DFT results

compound  symmetry  system  functional  remark  result  experiment
In6AsP5  #21  -  r²SCAN+rVV10  -  energy of formation -0.35 eV per atom  -
GdGaO3  Pnma  neutral Ga vacancy  r²SCAN  -  change of the net moment by a vacancy 1 μB  -
Sc6Hf4C8Bi  #10  -  r²SCAN  the magnetic order is undecided  largest atomic moment 0.07 μB; magnetisation 0.04 T; size of the spin polarisation at Fermi level 5 %  -
orthorhombic GeS  Pnma  -  DD-r²SCANH with spin-orbit coupling  -  excess of the least direct gap over the band gap by DD-r2SCANH 0.00 eV  -
BaSr3Cu12O16  #71  (001) facet  r²SCAN  -  ionization potential 2.10 eV  -
CsRbMo3Tc3Sb3Se3  #11  -  DFT-LDA  -  energy of formation -0.43 eV per atom  -
AlIr2O6  #60  (210) facet  r²SCAN  -  work function 6.02 eV  -
Y4Si2O7N2  P21/c  -  r²SCAN+U ΔSCF, scaled to measurement  -  estimated energy of Ce³⁺'s lowest 4f-5d absorption 2.96 eV  -
Mg3Sc2Al8Te8S10  R-3m  (0001) surface  r²SCAN+rVV10  -  semilocal ionisation energy 7.42 eV; semilocal electron affinity 5.10 eV  -
Tl2Sc5N4  #164  -  r²SCAN  -  mean surface energy of the equilibrium shape 0.81 J/m²; share of the equilibrium shape on its main form of face 53 %; flatness of the equilibrium shape 1.98; elongation of the equilibrium shape 1; sphericity of the equilibrium shape 0.79; formation energy of a 5 nm particle -1.489 eV per atom  -
Ti12O23(O2)  #8  -  HSE  -  energy of formation -3.08 eV per atom  -
W3MoS8  P-6m2  -  HSE  -  computed least direct gap 1.87 eV; computed band gap with spin-orbit coupling 1.28 eV  Mo0.25W0.75S2 (alloy, P63/mmc): optical gap = 1.9 eV (1 layer, reflectance contrast at room temperature), band gap = 2.27 eV (1 layer, 300 K, scanning tunnelling spectroscopy)